First-principles data

At the GGA-PBEsol level, IrNi2MgB [P4/mmm] (on the lattice of IrNi2InB) shows a density of states within about 0.2 eV of the Fermi level of 0.241 states/eV per atom and a largest spin moment on one atom of 0.000 μB.
According to r²SCAN, Ti2In [Cmcm] (-0.75% biaxial strain in the (001) plane) has a calculated band gap of 0.00 eV.
At the GGA-PBEsol level, CaCuO<sub>2</sub> [P4/mmm, #123] (+3% (100) biaxial strain, out-of-plane dimension fixed) (remark: without LO-TO splitting) shows a highest zone-center phonon frequency of 601 cm-1. In the lab, CaCuO2 (infinite-layer, P4/mmm) shows a highest zone-centre phonon of 573 cm⁻¹ (film, 300 K, infrared reflectivity).
According to PBE0, Rb2ZnSiTe4 [I-42m] has a calculated smallest direct gap of 2.800 eV, a shear modulus (Hill average) of 9.87 GPa, a Young's modulus (Hill average) of 24.93 GPa, an elastic constant C11 of 28.62 GPa, an elastic constant C12 of 11.08 GPa and an elastic constant C13 of 6.34 GPa.